Computed values

La2LuYO6 [P2_1/c], O_i defect by DFT-r2SCAN -> binding energy of one added O atom -0.59 eV, volume that one added O atom takes up 9.6 Å³, change of the cell's net moment with one O atom added 0.00 μB
SrMo2N3 [C2/m] by r²SCAN+rVV10 -> energy of formation -0.78 eV/atom
HfZrO2 [P-6] by DFT-r2SCAN -> bulk modulus 220 GPa
3R-molybdenum diselenide [R3m] by optB86b-vdW -> calculated least direct gap 1.50 eV; vs expt.: MoSe2 (P63/mmc): smallest direct gap 1.54 eV (spectroscopic ellipsometry)
PaIr3B2 [C2/m] by DFT-r2SCAN -> energy of formation -0.40 eV/atom
NiP2 [Pnnm], no spin by DFT-r2SCAN -> volume 13.7 Å³/atom; vs expt.: NiP2 (C2/c): volume 14.59 Å³/atom (diffraction)
V2Mo2O11 [P-1] by r²SCAN+rVV10 -> volume 12.5 Å³/atom
PtIn3 [P4_2/mnm], (001) slab by DFT-PBE -> surface energy 0.26 J/m2
GaN incorporating 48% AlN and 10^15.2 magnesium atoms per cm³, grown at 1400 °C with anion share 1 under a hydrogen pressure of 10^0 bar and subsequently heat-treated at 900 °C by VASP (PBEsol with hybrid band edges) (remark: hydrogen from H2 or its compound with the anion, whichever gives it the lower chemical potential) -> acceptor level 0.860 eV
Na3PO4 (trisodium phosphate) [I-43m] by DFT-r2SCAN -> calculated least direct gap 6.03 eV
20 µm of 3C-AlGaN2, doped to 1.4e16 cm⁻³ by PBE bands corrected to HSE06 with PBE electron-phonon scattering, in an energy-diffusion equation -> field at which electrons ionise 10⁴ times per cm 3.75 MV/cm
B2 cesium bromide by r²SCAN+rVV10 -> depth of the self-trapped hole's level 2.52 eV, hole self-trapping energy 0.72 eV, hole hopping barrier 0.28 eV